First-principles data

TaWS3Se (space group P3m1), Nb substituting for Ta, 1 in 4; PBE+D3(BJ); lattice constant a 3.259 Å; lattice constant c 12.16 Å; mean distance from the doped site to its 6 nearest neighbours 2.460 Å; change in volume per atom -0.120 %
VCo2Al (space group Fm-3m), (110) surface, 8.0 Å film; PBEsol; work function 4.83 eV
NaBi, (110) surface slab, ~12 Å thick ({100} of the parent cubic lattice), outermost Na replaced by Cd; SCAN (remark: doubtful); density of states within about 0.2 eV of the Fermi level 0.311 states/eV per atom
cubic InAs (space group F-43m); PET-OMat-S (machine-learned potential); longitudinal speed of sound in a polycrystal 3.969 km/s; transverse speed of sound in a polycrystal 2.212 km/s; elastic Debye temperature 236.8 K; vs measured: longitudinal speed of sound 4.28 km/s, transverse speed of sound 2.35 km/s, Debye temperature 247 K (zinc blende)
Al2InB3Sb5As (space group P1); r2SCAN; volume 23.5 Å³ per atom
TaNbN (space group P31m), S_N (site 1 of 2), 1 in every 9 substituted; r2SCAN; density of states within about 0.4 eV of the Fermi level 0.438 states/eV per atom
InAlN2(110) (space group I-42d), t_film = 5.0 Å; LDA; computed band gap 0.68 eV; vs measured: Al0.5In0.5N (alloy, wurtzite, P63mc): optical gap 2.56 eV (film, sputtered on sapphire, degenerate n-type 10^20-10^21 cm-3, Burstein-Moss shifted)
Co3NiH4 (space group Pm-3m); LDA (VWN); density of states within about 0.4 eV of the Fermi level 0.834 states/eV per atom; spin polarisation near the Fermi level -58.19 %; largest spin moment on one atom 0.999 μB
GeSb2STe3 (space group R3m), Ga_Ge, 1 in every 4 substituted; r²SCAN+rVV10; substitution energy -0.20 eV
CuInP2Se6 (space group P-31c), atomically thin sheet, 2-layer stack; SevenNet-l3i5+D3(BJ) (machine-learned potential); cleavage energy 0.32 J/m²
SnSiO4 (space group Pmn21), (100) surface, 4.5 Å film; PBE (remark: doubtful: the gap is so narrow that the bands may be crossed or inverted); computed smallest direct gap 0.026 eV
Cr2I3Br3, sheet; RPBE+U; hole mass (harmonic mean over directions) 0.820 m_e; largest spin moment on one atom 3.405 μB
Al3As2Sb (space group P3m1); RPBE+D3; computed widest gap near the Fermi level 0.517 eV; computed gap between filled and empty levels 0.517 eV
Ge2SSe (space group P21/m), sheet, 4 layers; optB86b-vdW; electron affinity 3.76 eV
ZrTe2 (space group P-3m1); PBE+D3(BJ); formation energy -0.89 eV per atom; vs measured: formation enthalpy -294.1 kJ/mol (powder, 298.15 K, fluorine combustion calorimetry)
ScGa3Al2N6 (space group Cm); r2SCAN; formation energy -1.17 eV per atom